When Nb11Ni in Immm is calculated with r²SCAN, the volume is 17 Å³/atom.
We ran r²SCAN on trigonal germanium disulfide in P3121, #152 and found that its volume is 23 Å³/atom. When GeS2 (I-42d) is measured, the volume is 22.88 Å³/atom (diffraction).
We ran PET-OMAD-S (machine-learned potential) on hexagonal TiPdGe in P63/mmc, #194 and found that its volume is 15 Å³/atom. Experiment gives TiPdGe (P-62m) a volume of 15.52 Å³/atom (293 K, diffraction).
When trigonal Ca2Au2PBi in P3m1, #156 (at 4 GPa) is calculated with optB86b-vdW, the volume is 22 Å³/atom.